Computed values

At the BEEF-vdW level, TaW (space group Fd-3m) shows a formation energy per atom of -0.1 eV atom⁻¹.

According to r²SCAN, YFe2Si2 (space group I4/mmm) has a formation energy per atom of -0.6 eV atom⁻¹.

At the r²SCAN level, BaCu2Ga (space group R-3m) shows a formation energy per atom of -0.3 eV atom⁻¹.

At the r²SCAN level, Ba4VN4 (space group P-1) shows a formation energy per atom of -1.0 eV atom⁻¹.

At the r2SCAN+rVV10 level, KGaGeS4 (space group P21) shows a formation energy per atom of -0.9 eV atom⁻¹.

At the r²SCAN level, NaCa3Al5SiO13 (space group P1) shows a formation energy per atom of -3.2 eV atom⁻¹.

According to r²SCAN, FePd2Cu (space group P4/mmm) has a formation energy per atom of -0.1 eV atom⁻¹.

At the r²SCAN level, SrTeO4 (strontium tellurate) (space group Pbcn) shows a formation energy per atom of -2.0 eV atom⁻¹.

According to r²SCAN, Ho4Ge5Si2 (space group P2/m) has a formation energy per atom of -0.7 eV atom⁻¹.

According to r²SCAN, NdTh2Pd2Si4 (space group C2/m) has a formation energy per atom of -1.0 eV atom⁻¹.

At the r2SCAN+rVV10 level, Zn2VN3 (space group Cmc21) shows a formation energy per atom of -0.6 eV atom⁻¹.

According to r²SCAN, pyrochlore samarium stannate has a formation energy per atom of -2.8 eV atom⁻¹. In the lab, it shows a formation enthalpy of -3059 kJ/mol (drop solution calorimetry with the oxides' enthalpies).

According to r²SCAN, K(HF)(H2PO4) (space group P21/c) has a formation energy per atom of -1.9 eV atom⁻¹.

According to r²SCAN, Zr5C4 (space group R-3m) has a formation energy per atom of -0.9 eV atom⁻¹.

At the r²SCAN level, Hf2Ga3 (space group Fdd2) shows a formation energy per atom of -0.6 eV atom⁻¹.

According to r²SCAN, BeCdGe2P4 (space group I-4) has a formation energy per atom of -0.2 eV atom⁻¹.

At the r²SCAN level, Cu13Ga2 (space group P-1) shows a formation energy per atom of 0.0 eV atom⁻¹.

According to r2SCAN+rVV10, Ge13Sb13OTe32 (space group P1) (spin-unpolarized) has a formation energy per atom of -0.1 eV atom⁻¹.

According to r2SCAN+rVV10, C6O2F4 (fluoranil) (space group P21/c) has a formation energy per atom of -0.8 eV atom⁻¹.

According to r²SCAN, HoAuIn (space group P-62m) has a formation energy per atom of -0.9 eV atom⁻¹.

According to r²SCAN, Sc3SiC (space group Pm-3m) has a formation energy per atom of -0.8 eV atom⁻¹.

According to HSE06, In7AlAs8 (space group F-43m) has a formation energy per atom of -0.4 eV atom⁻¹.

According to r²SCAN, Ba5Pd3 (space group C2/m) has a formation energy per atom of -0.4 eV atom⁻¹.

At the r²SCAN level, ScZr2N3 (space group Immm) shows a formation energy per atom of -2.1 eV atom⁻¹.

According to r²SCAN, Ca2Pd6Sb (space group R-3m) has a formation energy per atom of -0.6 eV atom⁻¹.

According to HSE06+D3, Rb2SnO3 (rubidium stannate) (space group Cmcm) has a formation energy per atom of -1.7 eV atom⁻¹.

At the rev-vdW-DF2 level, Y2N (space group P-3m1) (spin-unpolarized) shows a formation energy per atom of -1.2 eV atom⁻¹.

At the r2SCAN+D4 level, Ag2HfBr6 (space group R-3) shows a formation energy per atom of -1.1 eV atom⁻¹.

At the r²SCAN level, Pt6Si5 (space group P21/m) shows a formation energy per atom of -0.7 eV atom⁻¹.

According to r²SCAN, cubic Laves phase HfW2 has a formation energy per atom of -0.2 eV atom⁻¹.

At the PBEsol level, Chevrel-phase Mo3Te4 shows a formation energy per atom of -0.3 eV atom⁻¹.

At the r2SCANh level, Al6C3N2 (space group R-3m) shows a formation energy per atom of -0.6 eV atom⁻¹.